Calculations on Fe4Si3Ge3 in C222, No. 21 with HSE06 yield a calculated band gap of 0.76 eV.

Calculations on FeIrNiGa in F-43m with SevenNet-0 (machine-learned potential) (remark: doubtful: the cell is unstable against strain in DFT) yield a shear modulus (VRH average) of 12.69 GPa, a Young's modulus (Voigt–Reuss–Hill average) of 37.30 GPa, an elastic constant C11 of 202.3 GPa, an elastic constant C12 of 200.5 GPa, an elastic constant C44 of 38.18 GPa and a polycrystalline Poisson's ratio ν (Hill average) of 0.469.

Calculations on CrPd12Zn3 in P4/mmm with PBEsol yield a v_t (polycrystal) of 2.216 km s⁻¹ and a θ_D^el of 307.2 K.

With r2SCAN, we obtain for Ga3Ti5 in Cmmm, No. 65 a volume per atom of 15.9 Å³/atom. When Ga3Ti5 (P63/mcm) is measured, the volume is 16.55 Å³/atom (diffraction).

Calculations on ZnAgPS2O2 in C2, No. 5 with SG4 yield a conduction-band effective mass of 0.31 m_0.

With SCAN, we obtain for NiAu2 in Cmmm (Amm2 order) a calculated band gap of 0.00 eV.

With PET-OMat-S (machine-learned potential), we obtain for Al2CuPt2CoTi2 in P-4m2, No. 115 (+1.5% shear, axes [001] and [100]) (remark: not the ground state) a total energy per atom referenced to zero strain of 0.814 meV per atom and a shear component of the stress tensor of 1.228 GPa.

With r²SCAN+D3(BJ), we obtain for α-tetrathiafulvalene (C6H4S4) a calculated E_g^dir of 1.401 eV.

Calculations on CO2 in P42/mnm, No. 136 with MACE-MPA-0+D3(BJ) (machine-learned potential) (remark: doubtful: it relaxed to a cell whose proportions differ from the given one's by over 8%) yield an energy per atom referenced to the Pa-3 structure of 6.00 meV per atom.

With PBEsol, we obtain for RhHf in P4/mmm, No. 123 a volume per atom of 16.8 Å³/atom. Experiment gives RhHf (Pm-3m) a volume of 16.80 Å³/atom (diffraction).

With HSE06, we obtain for FeS in P63/mmc a volume per atom of 13.1 Å³/atom. Experimentally, FeS (P-62c) has a volume of 15.09 Å³/atom (diffraction).

Calculations on MgPbS2 in P3m1, No. 156 with PBEsol yield a formation enthalpy of -0.83 eV atom⁻¹.

With r2SCAN, we obtain for Ga7N3As3Sb in Imm2, No. 44 (uniaxially strained by +1% along [100]) a total energy per atom referenced to zero strain of 0.896 meV per atom and a longitudinal stress in uniaxial tension (+) or compression (−) of 1.535 GPa.

Calculations on AuCl3 in P21/c, No. 14 (8 GPa) with PET-OMAD-S+D3(BJ) (machine-learned potential) yield a volume per atom of 18.9 Å³/atom. Measurements on AuCl3 (P21/c) at ambient pressure find a volume of 26.81 Å³/atom (diffraction).

Calculations on Cu4Zn2SiGeSe6Te2 in Pm with PET-MAD-S 1.6 (machine-learned potential) yield a volume per atom of 22.8 Å³/atom.

With PBEsol, we obtain for Zn2NiSc3 in P-3m1, No. 164 (3 GPa) a calculated band gap of 0.00 eV.